Calculated properties

Calculations on Al₄As₄GaP (space group R3m, no. 160) with revPBE+D3(BJ) yield a mean electron effective mass of 0.15 electron masses. With DFT (LDA), we obtain for h-BN-type magnesium oxide an energy relative to the rocksalt structure of 88.46 meV/atom. Calculations on Cr3PtSeTe3 (space group P3m1) with revTPSS yield a net magnetic moment of 1.24 μB per atom. Calculations on Cr₂ReWZr₂ (space group C2/m, no. 12) with DFT-PBEsol yield a lowest optical phonon at the zone centre (negative if imaginary) of 131.9 cm⁻¹. Calculations on cubic BiRb₃ with DFT-PBEsol yield a lattice constant a of 8.914 Å, a density of 4.364 g/cm³ and a mean distance to the nearest neighbour of 3.860 Å. Experiment gives it a = 8.898 Å (Fe3Al type (D0_3)) and a density of 4.27 g/cm³ (cubic, X-ray density). With DFT-PBEsol, we obtain for Ge2SiN4 (space group I-42d) (-1% biaxial strain in the (001) plane) a calculated band gap of 2.72 eV. Calculations on a two-dimensional crystal of cadmium fluoride (+0.8% uniaxial strain along the shortest lattice vector) with DFT-PBE yield an energy relative to the unstrained cell of 0.152 meV/atom and a uniaxial stress, positive in tension of 0.293 N/m. Calculations on In₈S₃Se₂Te₃ (space group P4mm, no. 99) with SevenNet-0 (machine-learned potential) yield a formation energy of -0.18 eV per atom. With PET-OMAD-S (machine-learned potential), we obtain for BiSe₃ (space group R3m, no. 160) a formation energy of 0.06 eV per atom. Calculations on Cs₂F₆Nb (space group P3̄m1, no. 164) with DFT-PBEsol yield a volume of 18.9 Å³ per atom. Experimentally, it has a volume of 19.50 Å³/atom (293 K, diffraction). With DFT-PBEsol, we obtain for Cs3Bi7Se12 (space group Cm) (-1% uniaxial strain along [100]) a mean electron effective mass of 0.20 electron masses. Calculations on zirconia (space group P2₁/c, no. 14) (fixed TiO₂ cell) with DFT-PBEsol yield a mean electron effective mass of 0.90 electron masses.